compound; space group; case; functional; remark; result; experiment
Te; C2/m; -; DFT-LDA; doubtful: the k-mesh, or the interpolation on it, may be too coarse; DOS near E_F (about ±0.2 eV) 0.362 states/eV per atom; -
MoSn2; P6222; -; r2SCAN meta-GGA; -; volume 19.5 Å³ per atom; -
P2MnFeO6; R3m; -; PET-OMat-S (machine-learned potential); -; volume 16.8 Å³ per atom; -
ZrTe2; Cmce; -; PBE+D3(BJ); -; formation energy -0.86 eV per atom; ZrTe2 (P-3m1): formation enthalpy -294.1 kJ/mol (powder, 298.15 K, fluorine combustion calorimetry)
CdIn2Se4; Aem2; -; GGA-PBE; -; electron effective mass 0.11 mₑ; CdIn2Se4 (phase not stated): electron mass 0.15 m_e (approximate, nearly independent of composition across the CdIn2Se4-CdIn2Te4 alloys, thermoelectric power)
wurtzite AlP; P63mc; -; PBE0@PBE; -; computed bandgap 3.34 eV; AlP (zincblende, F-43m): band gap 2.45 eV (298 K, indirect)
TiNbRu4Al2; R-3m; biaxially strained by -0.5% in the (0001) plane; r2SCAN meta-GGA; -; volume 14.1 Å³ per atom; -
W2Mo3N5; P-6m2; -; r²SCAN+rVV10; -; computed bandgap 0.00 eV; -